{"compound": "MgRbCsI4", "space_group": "I4mm", "method": "evGW@r2SCAN", "calculated band gap [eV]": 5.49}
{"compound": "(110)-oriented CuPdZrMg surface", "space_group": "F-43m", "system": "thickness t = 11.3 Å", "method": "r2SCAN+SOC", "calculated band gap [eV]": 0.00}
{"compound": "ordered Ta0.5Nb0.5Rh3", "space_group": "P4/mmm", "method": "LDA", "calculated band gap [eV]": 0.00}
{"compound": "(11-20)-oriented Ge5S2Se2Te surface", "space_group": "R3m", "system": "thickness t = 7.8 Å", "method": "HSE12+SOC", "calculated band gap [eV]": 1.56}
{"compound": "Sn8Pd7", "space_group": "P2/m", "method": "LDA", "calculated band gap [eV]": 0.00}
{"compound": "FeAs", "system": "(001) film, about 9 Å thick, with P for the outermost As", "method": "HISS", "calculated band gap [eV]": 0.00}
{"compound": "V2ZnO6", "space_group": "Amm2", "experiment": "V2ZnO6 (C2/m): band gap 2.09 eV (powder, diffuse reflectance)", "method": "HSE06", "calculated band gap [eV]": 3.30}
{"compound": "(101)-oriented Pd4IrMg5 surface", "space_group": "P4/mmm", "system": "thickness t = 9.3 Å", "method": "HSE06", "calculated band gap [eV]": 0.00}
{"compound": "AlAuTa2", "system": "(110)-cut slab, ~8 Å thick, outermost Al replaced by In", "method": "HSE06", "calculated band gap [eV]": 0.00}
{"compound": "ordered Hf0.5Zr0.5Se2", "space_group": "Pc", "method": "HSE06", "calculated band gap [eV]": 1.39}
{"compound": "(110)-oriented full-Heusler AlCo2Mn surface", "system": "thickness t = 9.9 Å", "method": "BEEF-vdW", "calculated band gap [eV]": 0.00}
{"compound": "InCdLiSe3", "space_group": "Cm", "method": "vdW-DF-C09", "calculated band gap [eV]": 1.09}
{"compound": "Sr2Pb", "space_group": "Pnma", "system": "(001) surface, 20.2 Å film", "method": "TASK", "calculated band gap [eV]": 0.68}
{"compound": "V4Pt5Au", "space_group": "P4/mmm", "method": "HSE06", "calculated band gap [eV]": 0.00}
{"compound": "(100)-oriented Cu2Pd5Sb surface", "space_group": "I4/mmm", "system": "thickness t = 4.0 Å", "method": "HSE06", "calculated band gap [eV]": 0.00}
{"compound": "(110)-oriented NiPd2Te4 surface", "space_group": "C2/m", "system": "thickness t = 7.6 Å", "method": "HSE06", "calculated band gap [eV]": 0.00}
{"compound": "TiMo3S4Se2Te2", "space_group": "Cm", "method": "r2SCAN+D3(BJ)-ATM", "calculated band gap [eV]": 0.00}
{"compound": "RbNpCuS3", "space_group": "Cmcm", "method": "r²SCAN", "calculated band gap [eV]": 0.84}
{"compound": "(11-20)-oriented Al3Cu2Co surface", "space_group": "P3m1", "system": "thickness t = 4.1 Å", "method": "r²SCAN", "calculated band gap [eV]": 0.00}
{"compound": "(100)-oriented PtTiSr2O6 surface", "space_group": "I4/m", "system": "thickness t = 11.0 Å", "method": "HSE06", "calculated band gap [eV]": 2.15}
{"compound": "(100)-oriented HPN2 surface", "space_group": "P212121", "system": "thickness t = 9.3 Å", "method": "r²SCAN", "calculated band gap [eV]": 2.64}
{"compound": "Al3B3N3SbP2", "space_group": "P31m", "method": "GW (G0W0@PBEsol)", "calculated band gap [eV]": 1.42}
{"compound": "RuIrCuAl", "space_group": "P4mm", "system": "(110) surface, 4.0 Å film", "method": "vdW-DF3-opt1", "calculated band gap [eV]": 0.00}
{"compound": "(001)-oriented IrMoTi3 surface", "space_group": "Cmcm", "system": "thickness t = 4.4 Å", "method": "HSE06", "calculated band gap [eV]": 0.00}
{"compound": "(010)-oriented ordered Rb0.5K0.5C surface", "space_group": "Pnma", "system": "thickness t = 14.3 Å", "method": "HSE06", "calculated band gap [eV]": 3.61}
{"compound": "(11-20)-oriented TlLaSSe surface", "space_group": "R3m", "system": "thickness t = 4.3 Å", "method": "N12-SX", "calculated band gap [eV]": 3.28}
{"compound": "PtAsN", "space_group": "P213", "method": "r2SCAN0", "calculated band gap [eV]": 2.24}
{"compound": "(11-20)-oriented CuAuZr surface", "space_group": "P-6m2", "system": "thickness t = 13.4 Å", "method": "HISS", "calculated band gap [eV]": 0.00}
{"compound": "B4P2AsSb", "space_group": "Cm", "system": "(010) surface, 8.4 Å film", "method": "HSE03", "calculated band gap [eV]": 0.96}
{"compound": "(100)-oriented Zn2Rh2Sr surface", "space_group": "I4/mmm", "system": "thickness t = 8.5 Å", "method": "r2SCAN+D3(BJ)-ATM", "calculated band gap [eV]": 0.00}
{"compound": "BiAlSr2O6", "space_group": "I4/m", "method": "LDA", "calculated band gap [eV]": 1.06}
{"compound": "naquite (FeSi)", "system": "(001) slab, thickness t = 4.4 Å", "experiment": "bulk FeSi (P213): band gap 0.04 eV (approximate value, correlation-induced gap)", "method": "HSE06", "calculated band gap [eV]": 0.00}